Calculated properties

Formula & Symmetry & Case & Method & Result & experiment \\
\hline
Hg₂Cd₅S₆Se & #44 & ε_[100] = +1%, uniaxial & r2SCAN meta-GGA & theoretical smallest direct gap 0.702 eV & - \\
Sn₂CdCaO₆ & #44 & in the unit cell of CaMgSn₂O₆ & DFT-LDA & theoretical smallest direct gap 1.988 eV & - \\
ScAlO3 & R3c & - & HSE06 hybrid DFT & theoretical smallest direct gap 6.801 eV & - \\
AlKGeO₄ & #82 & - & HSE06 hybrid DFT & theoretical smallest direct gap 5.973 eV; hole mass (harmonic mean over directions) 3.374 m_e & - \\
CuZn2GaTe4 & I-42m & - & GLLB-SC & theoretical smallest direct gap 1.339 eV & - \\
VCu₂RbS₄ & #40 & shear strain of +6.75% between the [100] and [010] directions & HISS & theoretical smallest direct gap 2.651 eV; energy relative to the unstrained cell 1.923 meV/atom; shear stress 0.399 GPa & unstrained VCu2RbS4 (Ama2): band gap = 1.45 eV (optical measurement) \\
Ga₂In₃P₄As & #44 & -1.5% biaxial (001) strain at constant perpendicular cell length & HSE06 hybrid DFT & theoretical smallest direct gap 1.506 eV; energy relative to the unstrained cell 5.679 meV/atom; mean in-plane stress, positive in tension -2.611 GPa & - \\
AlAuS₂ & #15 & +1.5% biaxial (001) strain at constant perpendicular cell length & SCAN & theoretical smallest direct gap 1.455 eV & - \\